Calculated properties

Compound	Space group	System	experimental value	Theory	Remark	Result
Ge1 O8 Si2 Sn1	C2, monoclinic	-	-	SevenNet-0+D3(BJ) (machine-learned potential)	-	formation energy -2.19 eV/atom
Cd1 K2 O6 Se2	R-3m, rhombohedral	Al replacing Se (Al_Se), 1 out of 8	undoped Cd1 K2 O6 Se2 (R-3m): band gap = 4.77 eV (powder, UV-vis diffuse reflectance)	HSE06@PBE	-	calculated widest gap near the Fermi level 4.181 eV; calculated gap between filled and empty levels 0.821 eV; net spin moment of the cell 1 μB; largest spin moment on one atom 0.171 μB
C3 Si5	P-43m, cubic	neutral native Si interstitial (Siᵢ), 32-atom supercell, C-rich conditions	-	DFT-PBEsol	-	formation energy 2.43 eV
TaSe2	-	sheet	-	DFT-PBE	-	lattice constant a 3.502 Å; height between the outermost atoms 3.306 Å
MgZnO2	R-3m	N substituting for O, 1 in 14	-	PBE+D3	doubtful: it includes the strain energy of another functional's geometry	substitution energy 4.92 eV
S1 Zr1	P4/nmm, tetragonal	(001) surface, t_film = 21.4 Å	-	DFT-PBEsol	doubtful: it includes the strain energy of another functional's geometry	surface energy 0.50 J/m2
Fe3Co2Ni	P4/mmm	(110) surface, 8.1 Å film	-	DFT-PBE	-	magnetic moment 2.12 μB/atom
Al1 O4 Sc1 Zn1	R3m, rhombohedral	(11-20) surface, t_film = 8.1 Å	-	MACE-MPA-0 (machine-learned potential)	-	surface energy 0.41 J/m2